First-principles data

With r2SCAN+D4, we obtain for rock-salt carborundum a volume per atom of 8 Å³ per atom. As measured, SiC (51-layer polytype, R3m) has a volume of 10.34 Å³/atom (diffraction).
With r2SCAN, we obtain for NbTa₃N₄O₄ (Cm, #8) (-3% biaxial strain in the (100) plane, other dimensions held) (remark: doubtful) an electron effective mass m* of 0.80 m0.